First-principles data

Q: What does CHGNet 0.3.0 (machine-learned potential) give for C40 TiSi2?
A: The mean atomic volume is 14.2 Å3/atom.
Experimentally, TiSi2 (Fddd) has a volume of 14.14 Å³/atom (diffraction).

Task: estimate the DFT (r2SCAN) result for Cu3Au-type VPt3 (6 GPa).
Answer: magnetic moment per atom 0.33 Bohr magnetons per atom
When VPt3 (Pm-3m) at ambient pressure is measured, the saturation moment per atom is 0.025 μB (4.2 K, high-field magnetization to 150 kOe).

Task: estimate the PET-OMat-S (machine-learned potential) result for SrCd2Pt intermetallic (No. 63).
Answer: formation enthalpy -0.56 eV atom⁻¹

Task: estimate the SCAN result for Zr6InSi (zirconium indium silicide) (No. 187).
Answer: electronic density of states near the Fermi level (within about 0.2 eV) 0.601 states/eV per atom